DFT results

formula  symmetry  case  lab value  theory  remark  result
Fe3Ni2  C2/m  -  Fe0.6Ni0.4 (alloy, Fm-3m): saturation moment per atom 1.8 μB (experimental value quoted from Swartzendruber et al.)  r2SCAN+rVV10  -  net magnetization 2.0 Bohr magnetons per atom
cubic CeB6  Pm-3m  La-for-Ce substitution (LaCe), on 1 of 4 sublattice sites  -  PBEsol  doubtful  density of states within about 0.4 eV of the Fermi energy 0.557 states/eV per atom; spin polarisation near the Fermi level 45.90 %; total magnetic moment per cell 1.574 μB; max. atomic spin moment ms 0.469 μB
alpha-MoSi2  I4/mmm  (001) face, film thickness 11.7 Å  -  PBEsol  -  surface energy γ 2.6 J m⁻²
gamma''-FeN  -  (110) face, film thickness 10.5 Å  -  PET-OMat-S (machine-learned potential)  -  surface energy γ 1.4 J m⁻²
stishovite (SiO2)  P42/mnm  (110) surface, 6.0 Å film  SiO2 (amorphous): electron affinity 0.9 eV (300 K, approximate)  PBE  -  E_vac − E_CBM 4.0 eV
monoclinic CoIrCl6  C2  two-dimensional crystal, layer count 1  -  LDA  -  E_vac − E_CBM 5.5 eV
tetragonal BiCuSeO  P4/nmm  (100) face, film thickness 3.9 Å  -  r²SCAN  -  E_vac − E_CBM 3.3 eV
monoclinic BiSb3SeTe5  Cm  neutral Sb vacancy (VSb) (site 3 of 3), 30-site supercell  -  PBE  -  calculated maximum gap around the Fermi energy 0.356 eV; calculated highest occupied to lowest unoccupied eigenvalue gap 0.000 eV
cubic Ba2ZrTiO6  Fm-3m  -  -  PW91  -  maximum zone-centre vibrational frequency of the computational cell 755.1 cm-1
trigonal SnSSe  P3m1  neutral S on the Se site (SSe) (site 2 of 2), 24-site supercell  SnSSe (alloy, P-3m1): band gap 1.59 eV (nanostructure, diffuse reflectance)  HSE06@PBE  -  calculated maximum gap around the Fermi energy 1.050 eV; calculated highest occupied to lowest unoccupied eigenvalue gap 1.050 eV
CdSiAs2  -  (11-20) film, about 8 Å thick (on the ordered crystal's own axes)  -  PBE+D3(BJ)  -  E_vac − E_CBM 4.5 eV
orthorhombic Ru2CoCuAl2  Cmmm  (100) face, film thickness 8.2 Å  -  WC  -  E_vac − EF 4.6 eV
MgCuO3  R-3  -  -  r²SCAN  -  a 4.985 Å; unit-cell edge length c 13.54 Å
monoclinic NaOH  -  (010) face, film thickness 8.4 Å  -  LDA  -  E_vac − E_CBM 1.8 eV
AgSnSe2  R-3m  -  -  PBE  -  density of states within about 0.4 eV of the Fermi energy 0.283 states/eV per atom
tetragonal ordered CdSe0.5S0.5  P-4m2  neutral S on the Se site (SSe), 32-site supercell  -  PBEsol  -  mean outward relaxation of the nearest neighbours around the defect -0.086 Å; max. displacement of host atoms 0.086 Å